First-principles data

Task: estimate the MS2 result for δ-TiH2 (Fm-3m).
Answer: volume 7.1 Å³ per atom
As measured, it has a volume of 7.25 Å³/atom (diffraction).

Task: estimate the GFN1-xTB (tight binding) result for hexagonal BN (P-6m2) (under biaxial strain of -3% in the (0001) plane).
Answer: volume 8.8 Å³ per atom
Experimentally, unstrained BN (F-43m) has a volume of 5.91 Å³/atom (diffraction).